## NiCr2S2Cl4 (P-1, no. 2)
r2SCAN+rVV10 results
volume: 19.8 Å³/atom

## Rb2Tl7Cl9 (rubidium thallium chloride) (Amm2, no. 38)
r2SCAN+rVV10 results
formation energy: -1.36 eV/atom

## K2SnS2 (P21/m)
HSE results
theoretical least direct gap: 0.63 eV

## LiLuS2 (lithium lutetium sulfide) (I4_1/amd, no. 141)
DD-r2SCANH with spin-orbit coupling results
excess of the least direct gap over the band gap by DD-r2SCANH: 0.00 eV

## Nb3B (niobium boride) (Pm-3n, no. 223)
r²SCAN results
volume: 15.2 Å³/atom

## KPdF3 (potassium palladium fluoride) (Pnma, no. 62), transition: Néel
r2SCAN linear response, mean field results
mean-field Néel temperature by linear response: 961 K

## NaAcCl4 (sodium actinium chloride) (I4_1/a, no. 88)
GGA-PBE results
volume: 29.5 Å³/atom

## Li2FeCl4 (lithium iron chloride) (Cmmm, no. 65)
r2SCAN+rVV10 results
splitting of the conduction edge between the spins: 0.00 eV

## LiNbB3H (Imma), no spin
r²SCAN results
density: 3.96 g/cm³
cohesive energy: 5.38 eV/atom
states at Fermi level: 0.09 per eV per atom

## SrAu2Ge2 (strontium gold germanide) (I4/mmm, no. 139)
r²SCAN results
volume: 22.2 Å³/atom
expt.: volume 21.05 Å³/atom (diffraction)

## rhombohedral LiNbO3 (R3c, no. 161)
r²SCAN results
density: 4.64 g/cm³
energy above competing phases: -27 meV/atom
cohesive energy: 6.10 eV/atom
expt.: density 4655 kg/m³, or 4.655 g/cm³ (trigonal, 298 K)

## AgAuTe2Se2 (P2/c, no. 13)
r²SCAN results
magnetic moment: 0.00 μB/atom

## Pd2TeO6 (P312, no. 149)
HSE results
theoretical band gap: 2.38 eV

## Eu2ReC3H (Immm)
r²SCAN results
volume: 13.9 Å³/atom

## LiEuAlH6 (lithium europium aluminum hydride) (F-43m, no. 216)
r²SCAN results
largest atomic moment: 6.76 μB
magnetisation: 0.85 T
lead of parallel spins over the best other order: 7 meV per magnetic atom

## KAgF2 (potassium silver fluoride) (I4_1/amd, no. 141)
r2SCAN+rVV10 results
volume: 16.3 Å³/atom

## IrSeBr (Pnma, no. 62)
HSE results
theoretical band gap: 1.19 eV

## MnIn2CrO7 (manganese indium chromium oxide) (C2/m, no. 12)
r2SCAN+U results
theoretical least direct gap: 0.84 eV

## Sc2BC2 (I4/mmm)
r²SCAN results
density: 3.50 g/cm³
energy above competing phases: -23 meV/atom
cohesive energy: 6.60 eV/atom
states at Fermi level: 0.35 per eV per atom

## FeBeB (P-62m)
r²SCAN results
shear modulus: 185 GPa
Young's modulus: 431 GPa

## Rb2CoCl6 (rubidium cobalt chloride) (Fm-3m, no. 225)
r2SCAN+U+rVV10 results
volume: 25.1 Å³/atom

## KAg2AsO4 (I-42m, no. 121)
AFQMC on cohesion (against r2SCAN) results
correction by AFQMC to the cohesive energy: 0.03 eV per atom

## SrReOF4 (C2/c, no. 15)
r²SCAN results
theoretical least direct gap: 1.52 eV

## Y2CrO4 (I4/mmm)
r2SCAN+U results
volume: 12.7 Å³/atom